DFT results

Formula & Symmetry & Functional & Atomic volume [Å^3/atom] & measured \\
\hline
NaScO2 & P63/mmc, #194 & BEEF-vdW & 12 & NaScO2 (R-3m): volume = 11.77 Å³/atom (diffraction) \\
BaGa2SiTe6 & I422 & r2SCAN+rVV10 & 35 & - \\
LuTeBr & C2/m & r2SCAN+D4 & 34 & - \\
BaCu2AsF & R-3m, #166 & r²SCAN & 18 & - \\